DFT results

InAl3AsSb3 (P3m1); SCAN; volume per atom: 29 Å3/atom
PbGe2SSe2 (Imm2), at 2 GPa; DFT-PBEsol; volume per atom: 23 Å3/atom
Cr2FePt9 (P4/mmm); DFT-HSE06; volume per atom: 15 Å3/atom
Ni5GaSe2 (I4/mmm), (001) in-plane biaxial strain of -1%; rVV10; volume per atom: 15 Å3/atom
Au6ZnGa (Cmmm); DFT-PBEsol; volume per atom: 16 Å3/atom
SrY4Te5 (R-3m); PET-OMat-S (machine-learned potential); volume per atom: 31 Å3/atom
NbGeO4 (Cmmm), (001) in-plane biaxial strain of +2%; DFT-PBEsol; volume per atom: 11 Å3/atom
YPt3Ge (P4mm); DFT-PBEsol; volume per atom: 18 Å3/atom
SiC2N4 (Pn-3m); DFT-HSE06; volume per atom: 21 Å3/atom
ScPt5P (P4/mmm); MACE-MPA-0 (machine-learned potential); volume per atom: 16 Å3/atom
NbRh2Al (Fm-3m); DFT-r2SCAN; volume per atom: 15 Å3/atom
Mg4SeSTe2 (P1); PET-MAD-S 1.6 (machine-learned potential); volume per atom: 29 Å3/atom
KMoOsO6 (P312); DFT-r2SCAN; volume per atom: 15 Å3/atom
Zr2Mo2C3 (R-3m); DFT-PBEsol; volume per atom: 13 Å3/atom
Sn3GeSi8 (Cm), ε_[001] = -2.25%, uniaxial; PET-OMat-S (machine-learned potential); volume per atom: 26 Å3/atom
Ti2Co2SiGe (P2_1/m), at 8 GPa; DFT-r2SCAN; volume per atom: 13 Å3/atom
Mo5Ru3Ni2 (Cm), at 5 GPa; r2SCAN+rVV10; volume per atom: 14 Å3/atom
NaCl-type gallium telluride; DFT (LDA); volume per atom: 24 Å3/atom [observed: GaTe (C2/m): volume = 29.94 Å³/atom (diffraction)]
Fe3Co4Ga (P4/mmm); PET-OMat-S (machine-learned potential); volume per atom: 12 Å3/atom
CsMnO2 (Fd-3m); r2SCAN+rVV10; volume per atom: 19 Å3/atom
TiAl3-type Pd3In (I4/mmm); DFT-r2SCAN; volume per atom: 16 Å3/atom
VPt4Si5 (P3m1), (0001) in-plane biaxial strain of +2.4%; DFT-r2SCAN; volume per atom: 17 Å3/atom
CdRu2P (Cmcm); DFT-PBEsol; volume per atom: 15 Å3/atom
CdMn2Rh3 (P4/mmm); DFT-r2SCAN; volume per atom: 15 Å3/atom